Simulation summary

1. rubidium niobate (R3m, No. 160): DFT-PBEsol mean atomic volume 13.4 A^3/atom; vs experiment: RbNbO3 (P-1): volume 17.27 Å³/atom (diffraction)
2. RhAsS (P2₁3, No. 198): PET-OMAD-S (machine-learned potential) mean atomic volume 15.9 A^3/atom
3. AuKSe (Pnma, No. 62): DFT-r2SCAN mean atomic volume 32.7 A^3/atom; vs experiment: AuKSe (Cmcm): volume 29.27 Å³/atom (diffraction)
4. SnPb₃S₄ (C2/m, No. 12), -1.5% (001) biaxial strain: DFT-r2SCAN mean atomic volume 25.6 A^3/atom
5. ScRbTe₂ (R3̄m, No. 166), +0.5% [11̄00] uniaxial strain: DFT-PBEsol mean atomic volume 32.9 A^3/atom
6. AgAuCl₆ (R3̄, No. 148): DFT-HSE06 mean atomic volume 25.3 A^3/atom
7. CuInW2O8 (C2/c): PET-MAD-S 1.6 (machine-learned potential) mean atomic volume 11.6 A^3/atom; vs experiment: volume 11.68 Å³/atom (diffraction)
8. Pd₇InAu₄ (P4̄3m, No. 215): SevenNet-0 (machine-learned potential) mean atomic volume 20.2 A^3/atom
9. Sn₂Cu₃S₂ (R3̄m, No. 166): PET-OMat-S (machine-learned potential) mean atomic volume 18.4 A^3/atom
10. Ti2Cr (Cmcm), at 8 GPa: DFT-PBEsol mean atomic volume 13.8 A^3/atom
11. zincblende aluminum arsenide, +0.75% (110) biaxial strain: DFT (LDA) mean atomic volume 22.7 A^3/atom; vs experiment: unstrained AlAs (F-43m): volume 22.67 Å³/atom (diffraction)
12. zinc-blende ZnSe (F-43m), +3% uniaxial strain along [001]: DFT (LDA) mean atomic volume 21.9 A^3/atom; vs experiment: unstrained ZnSe (F-43m): volume 22.76 Å³/atom (diffraction)
13. Mg₂CaSbAs (P3m1, No. 156): DFT-r2SCAN mean atomic volume 25.9 A^3/atom
14. Cu4Hg2SiGeS8 (Pm), +0.5% uniaxial strain along [100]: DFT-r2SCAN mean atomic volume 19.6 A^3/atom
15. FeCu2Pt (P4/mmm): MACE-MPA-0 (machine-learned potential) mean atomic volume 13.2 A^3/atom
16. AlGa₃SbAs₃ (Pmm2, No. 25): MACE-MPA-0 (machine-learned potential) mean atomic volume 25.1 A^3/atom
17. RhPt (Pmmn, No. 59): rMS-RPBEl mean atomic volume 14.3 A^3/atom
18. Li2Pb2S3 (C2/m): DFT-HSE06 mean atomic volume 23.2 A^3/atom
19. AlCdSbSe (R3m, No. 160), -3% (0001) biaxial strain: optB88-vdW mean atomic volume 28.8 A^3/atom
20. YRbS₂ (R3̄m, No. 166), P = 1 GPa: DFT (LDA) mean atomic volume 25.1 A^3/atom; vs experiment: YRbS2 (R-3m) at ambient pressure: volume 26.95 Å³/atom (302 K, diffraction)
21. GaPt₂Ti₂Sb (I4̄2d, No. 122): DFT-r2SCAN mean atomic volume 18.8 A^3/atom
22. tetradymite-type Bi₂Te₂Se, +3% [11̄00] uniaxial strain: r2SCAN+D3(BJ) mean atomic volume 33.3 A^3/atom
23. tin monosulfide (P2₁/m, No. 11): DFT (LDA) mean atomic volume 22.4 A^3/atom; vs experiment: SnS (Pnma): volume 24.31 Å³/atom (diffraction)
24. Al₃CuPt₂ (P3̄m1, No. 164): DFT (LDA) mean atomic volume 13.6 A^3/atom
25. Al6CuNi5 (Immm): DFT-r2SCAN mean atomic volume 13.9 A^3/atom
26. CdSrC₂N₄ (R3̄m, No. 166), superlattice, 2/2 stacking: DFT-PBEsol mean atomic volume 14.9 A^3/atom
27. CaV2O6 (C2/m): PET-MAD-S 1.6 (machine-learned potential) mean atomic volume 15.4 A^3/atom
28. PtHf₂S₄Te₂ (Cm, No. 8): r2SCAN+D3(BJ) mean atomic volume 23.9 A^3/atom
29. InGaB2N4 (I-42m), -1.6% uniaxial strain along [001]: DFT-r2SCAN mean atomic volume 9.2 A^3/atom
30. In₂AuPd (P3̄m1, No. 164): r2SCAN-L mean atomic volume 21.9 A^3/atom
31. CaSn2Sb (P4/mmm), -4.5% biaxial strain in the (001) plane: DFT (LDA) mean atomic volume 24.7 A^3/atom
32. Bi₂RuLiO₆ (R3, No. 146): SevenNet-l3i5 (machine-learned potential) (remark: not the ground state) mean atomic volume 13.2 A^3/atom